Calculations on MoWRu4Co2 (P-6m2) (-1% biaxial strain in the (0001) plane) with PET-OMat-S (machine-learned potential) yield an E(ε) − E(0) of 3.594 meV/atom and an average in-plane stress (tensile positive) of -4.367 GPa.

Calculations on indium gallium oxide (InGaO3) (No. 8) (uniaxial [010] strain of +1.5%) with PET-OMat-S (machine-learned potential) yield a V/N of 12.8 A^3/atom. In experiments on unstrained InGaO3 (P63/mmc), the volume is 11.42 Å³/atom (diffraction).